Computed values

As measured, Ga (Cmce) has a work function of 4.12 eV (photoelectric). When the (0 1 0) facet of Ga (space group #64) (3.9-Å-thick slab) is calculated with MS2, the work function is 4.12 eV. We ran GGA-PBEsol on Co3TiHf2Ge2Si (space group #6) and found that its formation energy is -0.74 eV/atom. When PtSi (Pnma) is measured, the volume is 14.95 Å³/atom (diffraction). When MnP-type PtSi is calculated with PET-OMAD-S (machine-learned potential), the volume is 14.9 Å³/atom. We ran GGA-PBE on In substituting for Cd in zinc-blende CdTe (space group F-43m) (1 in 16) and found that its substitution energy is 0.91 eV.